First-principles data

## In2Ga5As7 (space group P1), +2.4% (100) biaxial strain, out-of-plane dimension fixed
GGA-PBE results
remark: doubtful: it relaxed to a cell whose proportions differ from the given one's by over 8%
calculated smallest direct gap: 0.045 eV

## rhombohedral BaTiO3
GW (G0W0@PBE) results
calculated smallest direct gap: 4.205 eV
expt.: BaTiO3 (P4mm): smallest direct gap = 3.05 eV (298 K, optical absorption)

## KSbS2 (space group C2/c), sheared by +2.25% between the [001] and [010] axes
HSE06@PBE results
calculated smallest direct gap: 2.329 eV
expt.: unstrained KSbS2 (C2/c): band gap = 1.67 eV (polycrystal, 300 K, database entry flagged as not calculated)

## Cd2SnMgO4 (space group Pmm2), biaxial ε_∥ = +1.6%, (001) plane
revPBE results
calculated smallest direct gap: 1.775 eV

## Ge4SSe2Te (space group Pm)
B3PW91 results
calculated smallest direct gap: 1.608 eV

## GaAlAsSb (space group P3m1), P = 1.5 GPa
GGA-PBEsol results
calculated smallest direct gap: 0.317 eV

## lonsdaleite Si, uniaxial strain ε = -1% along [1-100]
GW (G0W0@PBE) results
calculated smallest direct gap: 1.642 eV
expt.: unstrained Si (Fd-3m): smallest direct gap = 3.4 eV (298 K, at Γ)

## Mg2InAl3O8 (space group Cm), on the lattice of Cd2InAl3O8
HSE06@PBE results
calculated smallest direct gap: 4.229 eV